* Li4TiO4 (Cmcm): r²SCAN incompressibility 86 GPa
* Pd3Ge (Pnma): r²SCAN incompressibility 153 GPa
* Ca3Ni2Ga4 (C2/m): r²SCAN incompressibility 62 GPa
* Co5Ni3Al18 (Cm): r²SCAN incompressibility 140 GPa
* Ti3GaAl2 (Cmmm): r²SCAN incompressibility 123 GPa
* LaRh3Zn2 (P6/mmm): r²SCAN incompressibility 146 GPa
* ZrAl3-type Pd3In: r²SCAN incompressibility 162 GPa
* Y3RuO7 (Amm2): r²SCAN incompressibility 134 GPa
* ZrPdGe (Pnma): r²SCAN incompressibility 161 GPa
* ordered Ba1.5Ca1.5Ag2 (Amm2): r²SCAN incompressibility 24 GPa
* Ba2IrZn2 (C2/m): r²SCAN incompressibility 28 GPa
* YPdPtIn (P-6m2): r²SCAN incompressibility 122 GPa
* ordered YSe0.2S0.8 (C2/m): r²SCAN incompressibility 95 GPa
* MgV2O4 (P1): r2SCAN+U incompressibility 177 GPa
* ordered Ba0.5Ca0.5Rh2 (F-43m): r²SCAN incompressibility 117 GPa
* ZrSe5 (Cmcm): r2SCAN+rVV10 incompressibility 30 GPa
* Eu3GaP3 (Cmce): r2SCAN+rVV10 incompressibility 58 GPa
* DyCuS2 (Pnma): r²SCAN incompressibility 79 GPa
* Zr4Pd2N (Fd-3m): r²SCAN incompressibility 164 GPa
* Ce2H2BrCl3 (P3m1): r2SCAN+rVV10 incompressibility 27 GPa
* MnTe2 (P-3m1): r2SCAN+rVV10 incompressibility 36 GPa [experimental value: MnTe2 (pyrite, Pa-3): bulk modulus 32.4 GPa]
* BaU2O7 (I41/amd): r²SCAN incompressibility 80 GPa
* Ba5Ag2Zn (I4/mcm): r²SCAN incompressibility 17 GPa
* Hf2FePtSb2 (I-42d): r²SCAN incompressibility 153 GPa
* AlCrV2O6 (R3): r2SCAN+U incompressibility 233 GPa
* CaTi3O(PO4)3 (P21/m): r2SCAN+U incompressibility 89 GPa
* HfTi2Al (P4/mmm): r²SCAN incompressibility 105 GPa
* CeN (Fm-3m): r²SCAN incompressibility 123 GPa [experimental value: bulk modulus 153 GPa (X-ray diffraction under pressure)]
* MoCo2Ir (Cmcm): r²SCAN incompressibility 266 GPa
* BaTiV2O8 (C2/m): r²SCAN incompressibility 55 GPa
* MgNiGe (Pnma): r²SCAN incompressibility 107 GPa
* Co5Al4Ge (P4/mmm): r²SCAN incompressibility 183 GPa